Calculated properties

La$_2$Ni$_4$Zn$_3$Ge$_3$ in P6/mmm, biaxially strained by -2.4% in the (0001) plane / PBEsol / out-of-plane strain normal to (0001) 1.950 %
layered LiNiO2 in R-3m, +1.5% biaxial strain in the (0001) plane, other dimensions held / PBEsol (remark: doubtful: the average over energy may be far from the value at the Fermi level itself, and can even change the other way) / electronic DOS in a window of about ±0.2 eV centered on the Fermi energy 0.599 states/eV per atom
Ba$_2$SrTi$_3$O$_9$ in Cm, biaxially strained by +1% in the (001) plane / r2SCAN (remark: doubtful) / hole effective mass m$_h$* harmonically averaged over directions 1.288 mₑ
WMoO$_6$, sheet, under an in-plane biaxial strain of -2% / PBEsol (remark: doubtful) / E$_{vac}$ − E$_{VBM}$ 8.76 eV
HfTa2ZrSi4 in Pmm2 / rev-vdW-DF2 / electronic DOS in a window of about ±0.2 eV centered on the Fermi energy 0.463 states/eV per atom
Si$_3$CSn$_2$ in P3m1, (0001) in-plane biaxial strain of +4.5%, no out-of-plane cell relaxation / LDA / calculated energy gap 0.00 eV
ZrGeSiO$_6$ in P2, external pressure of 5 GPa / PBE / atomic volume 17.6 Å^3/atom
AuIn2 in Fm-3m / PBEsol / electronic DOS in a window of about ±0.2 eV centered on the Fermi energy 0.347 states/eV per atom / average Fermi velocity 11.42 10⁵ m/s / melting temperature 718.1 K; vs expt.: melting point = 814 K